Simulation summary

## full-Heusler Ru2VGe
r2SCAN results
average volume per atom: 13.4 Å3/atom

## dimagnesium silicide (Fm-3m, no. 225), on the r2SCAN structure
PBE0 results
calculated Eg: 1.17 eV
experiment: band gap = 0.78 eV (0 K)

## β-silver monoiodide
vdW-DF-cx results
calculated Eg: 1.27 eV
experiment: band gap = 2.8 eV (wurtzite, 300 K)

## Zn2MoO4(TeO3) (P21, no. 4)
BEEF-vdW results
formation enthalpy: -1.57 eV per atom

## zirconium(IV) silicate (I41/amd, no. 141)
rev-vdW-DF2 results
lattice parameter a: 6.638 Å
c: 6.019 Å
experiment: a = 6.604, c = 5.979 Å (zircon, powder, synthetic, undoped, X-ray diffraction)

## Cs2W3O9(TeO3) (P63, no. 173)
r2SCAN+D3 results
B0: 61 GPa

## calcium wolframate (I41/a, no. 88)
r2SCAN+D3 results
lattice parameter a: 5.221 Å
c: 11.277 Å
experiment: a = 5.25, c = 11.39 Å (scheelite)

## trirhenium nonachloride (R-3m, no. 166)
vdW-DF3-opt2 results
formation enthalpy: -0.85 eV per atom
experiment: formation enthalpy = -263.8 kJ/mol (298 K)

## tetraberyllium boride (P4/nmm, no. 129)
HSE06+D3 results
average volume per atom: 7.4 Å3/atom
experiment: volume = 8.00 Å³/atom (diffraction)

## Sn2Ta2O7 (Fd-3m, no. 227)
rev-vdW-DF2 results
lattice parameter a: 10.668 Å
experiment: a = 10.47 Å (diffraction)

## CaZn2P2 (P-3m1, no. 164)
r2SCAN0 results
formation enthalpy: -0.90 eV per atom

## antimony arsenide (R3m, no. 160)
HSE06 results
calculated Eg: 0.00 eV
experiment: band gap = 0 eV (metallic, no gap)

## siderite (iron(II) carbonate)
optB88-vdW results
remark: in its own antiferromagnetic order
net spin moment: 0.00 μB/atom

## DyGG garnet
PBEsol results
lattice parameter a: 12.253 Å
experiment: a = 12.32 Å (garnet)

## BaFeSi4O10 (P4/ncc, no. 130)
PBE results
remark: in its own antiferromagnetic order
net spin moment: 0.00 μB/atom

## Cu3Au-type CrPt3
SCAN results
average volume per atom: 14.4 Å3/atom
experiment: volume = 14.52 Å³/atom (diffraction)

## alpha-ThSi2-type lanthanum disilicide
PBEsol results
lattice parameter a: 4.277 Å
c: 13.803 Å
experiment: a = 4.31 Å

## orthorhombic osmium diboride (Pmmn, no. 59)
vdW-DF2 results
rigidity modulus μ of the isotropic aggregate: 156 GPa
tensile modulus (isotropic): 392 GPa
effective isotropic Poisson ratio: 0.256
elastic stiffness coefficient c11: 478 GPa
elastic stiffness coefficient c12: 139 GPa
elastic stiffness coefficient c13: 103 GPa
experiment: Young's modulus = 410 GPa

## defect stannite HgIn2Te4, on the r2SCAN+rVV10 structure
B3LYP results
calculated Eg: 1.45 eV
experiment: band gap = 0.9 eV (defect stannite, single crystal, 300 K, direct, E perpendicular to c, electroreflectance)

## zinc orthogermanate (R-3, no. 148)
HSEsol results
average volume per atom: 13.0 Å3/atom
experiment: volume = 13.41 Å³/atom (diffraction)

## aeschynite-type calcium metatantalate
B3LYP results
formation enthalpy: -3.32 eV per atom

## cubic calcium zirconium trioxide (Pm-3m, no. 221)
LAK results
formation enthalpy: -3.40 eV per atom
experiment: CaZrO3 (Pnma): formation enthalpy = -3.662 eV/atom (298 K, Kubaschewski's thermochemical tables)

## rock-salt lithium chloride (Fm-3m, no. 225), on the r2SCAN structure
PBEsol results
remark: on the structure from r²SCAN, of the electrons alone, at long wavelengths
index of refraction: 1.74
birefringence δ: 0.000
experiment: refractive index = 1.662 (at 589 nm, 298 K)

## cadmium monoantimonide (Pbca, no. 61)
vdW-DF3-opt2 results
rigidity modulus μ of the isotropic aggregate: 18.0 GPa
tensile modulus (isotropic): 47.4 GPa
effective isotropic Poisson ratio: 0.317
elastic stiffness coefficient c11: 61.9 GPa
elastic stiffness coefficient c12: 33.3 GPa
elastic stiffness coefficient c13: 28.4 GPa